Formula, Symmetry, System, experiment, Functional, Remark, Result
Au5Sn, No. 155, at 10 GPa, "Au5Sn (ζ', R32) at ambient pressure: density = 16300 kg/m³; Au5Sn (R32) at ambient pressure: a = 5.092, c = 14.333 Å (diffraction)", DFT (r2SCAN), -, lattice constant a 5.020 Å; c 14.23 Å; crystallographic density D_x 17.70 g/cm³; mean nearest-neighbour distance 2.878 Å; minimum first-shell distance around Au 2.870 Å; first-shell Au bond distance (max.) 2.921 Å
GaAl4P5, I-4, -, -, TM, doubtful, m_e* 0.33 m₀
In2Ga3P3Te3, No. 25, -, -, MACE-MPA-0 (machine-learned potential), -, G_Hill 21.74 GPa; Hill-averaged Young's modulus 56.38 GPa; VRH Poisson's ratio 0.297; polycrystalline longitudinal sound velocity 3.869 km s⁻¹; polycrystalline transverse sound velocity 2.080 km s⁻¹; Debye temperature Θ_D from the average sound velocity 229.1 K
Mg3Zr2TiN6, No. 12, -, -, MACE-MPA-0 (machine-learned potential), without LO-TO splitting, ω_max(Γ) 603 cm-1
LiCuHfBr6, No. 146, +0.75% shear strain between [1-100] and [0001], -, PET-OMat-S+D3(BJ) (machine-learned potential), without LO-TO splitting, ω_max(Γ) 257 cm-1
strontium peroxide, No. 63, -, SrO2 (I4/mmm): volume = 13.76 Å³/atom (diffraction), DFT (r2SCAN), -, volume 17.4 Å3/atom
LiS2, No. 14, -, -, DFT-PBEsol, -, volume 19.1 Å3/atom
KAgF2, No. 194, +3% biaxial strain in the (11-20) plane, -, DD-PBE0, -, theoretical E_g^dir 6.310 eV